Simulation summary

* V2O3 in Ia-3: r²SCAN maximum spin magnetic moment on a single atom 1.988 μB [observed: ordered moment = 0.4 μB (cubic bixbyite, for V, 4 K, neutron powder diffraction)]
* tetragonal TlNa2AgO2 in I4mm: PBE+D3 (remark: without LO-TO splitting) highest phonon wavenumber at q = 0 (without LO–TO splitting) 503 cm^-1
* hexagonal Cu3Sn in P6_3/mmc: r2SCAN+rVV10 DOS near EF (about ±0.2 eV) 0.241 states/eV per atom
* orthorhombic PbZnSSe in Pmm2: GGA-PBE unit-cell parameter a 4.137 angstrom, length of lattice vector b 5.550 angstrom, unit-cell parameter c 4.614 angstrom, density 6.013 g/cm³, average nearest-neighbor distance 2.593 angstrom
* BN, 2D slab, in-plane εxx = εyy = +1%: PET-MAD-S 1.6 (machine-learned potential) E_strained − E_unstrained 5.239 meV per atom, average in-plane stress (tensile positive) 3.020 N/m
* orthorhombic Sr2ZrTiO6 in Amm2, Amm2 starting geometry: GGA-PBE Debye temperature derived from elastic moduli 447.9 K
* tetragonal Rb2Zr2O5 in P4/mmm: GGA-PBEsol (remark: doubtful: it includes the strain energy of another functional's geometry) formation energy per atom -2.75 eV atom⁻¹
* cubic CsPbF3 in Pm-3m, +1.5% biaxial strain in the (001) plane, other dimensions held: LDA calculated min. direct gap 2.643 eV
* MgZn2O3 in P3m1: PBEsol+D3 (remark: doubtful: it includes the strain energy of another functional's geometry) formation energy per atom -1.87 eV atom⁻¹
* hexagonal Al4N3P in P-6m2: revPBE+D3(BJ) conduction-band effective mass 0.09 m_e
* tetragonal GaNbO4 in P-4m2: MACE-MPA-0+D3(BJ) (machine-learned potential) lowest optical-branch frequency at the BZ center (negative for an imaginary mode) 63.39 cm^-1
* cubic Cs2AgYCl6 in Fm-3m: GGA-PBE volume per atom 32.0 Å³ per atom
* trigonal In2AlSb3 in P3m1: PET-OMAD-S+D3(BJ) (machine-learned potential) elastic stiffness coefficient c44 19.72 GPa, νH 0.298, empirical Vickers hardness estimate 3.365 GPa, longitudinal sound velocity vl (polycrystalline) 3.767 km s⁻¹, transverse sound velocity vt of the polycrystalline aggregate 2.021 km s⁻¹, Debye temperature derived from elastic moduli 212.6 K
* Ga4P2AsSb in P-42m: GGA-PBEsol Hill-averaged shear modulus GH 43.05 GPa, Hill Young's modulus EH 107.3 GPa, elastic stiffness coefficient c11 111.9 GPa, elastic stiffness coefficient c12 50.38 GPa, elastic stiffness coefficient c13 49.96 GPa
* tetragonal Mg2SnSiN4 in I-4: PET-OMat-S+D3(BJ) (machine-learned potential) bulk modulus B 149 GPa
* Ca4BiAs in I4mm, at 1.5 GPa: GGA-PBEsol calculated bandgap energy 0.00 eV